formula; space group; functional; remark; E_f [eV/atom]; experiment
ordered Mg0.4Cd0.6S0.2Te0.8; Cm, No. 8; SCAN; doubtful: it includes the strain energy of another functional's geometry; -0.75; -
EuReC2; Cmcm; PBE+U; -; 0.11; -
CuAlO2; P4mm, No. 99; MACE-MPA-0 (machine-learned potential); -; -1.45; -
HfTaTi2Si4; Pm, No. 6; DFT (PBEsol); -; -0.77; -
CuGaO2; Cmmm; DFT (PBE); -; -1.11; -
ordered HgS0.5Se0.25Te0.25; Pmmm, No. 47; DFT (PBE); -; 0.04; -
HfC; P63/mmc, No. 194; DFT (r2SCAN); doubtful: it includes the strain energy of another functional's geometry; -0.87; HfC (Fm-3m): formation enthalpy -230.1 kJ/mol (298 K)
Pd2InP; Pmn21; DFT (r2SCAN); -; -0.47; -
TiTaNb2Ru8; R3m, No. 160; r2SCAN+rVV10; doubtful: it includes the strain energy of another functional's geometry; -0.08; -
Pt4BC; I4/mmm, No. 139; TPSS; doubtful: it includes the strain energy of another functional's geometry; 0.50; -
ordered PbZr0.6Ti0.4O3; R3m, No. 160; rSCAN; doubtful: it includes the strain energy of another functional's geometry; -2.70; -
ZrAg; R-3m, No. 166; PET-MAD-S 1.6 (machine-learned potential); -; 0.16; -
ordered Hf0.5Ti0.5C; R-3m, No. 166; DFT (r2SCAN); doubtful: it includes the strain energy of another functional's geometry; -1.07; -
Eu13Mn4Hg7; R3m, No. 160; PBE+U; -; -0.08; -
MnVPAs; P3m1; DFT (PBEsol); -; -0.55; -
PtSb2; P-3m1, No. 164; PBE+D3(BJ); -; -0.32; PtSb2 (Pa-3): formation enthalpy -161 kJ/mol (at 298 K, by direct synthesis calorimetry)